First-principles data

hybrid DFT (HSE06) gives BaMn2Sb2 (I4/mmm) a calculated direct gap E_g^dir of 1.12 eV. In the lab, it shows a band gap of 0.41 eV (tetragonal ThCr2Si2-type, four-probe electrical resistivity).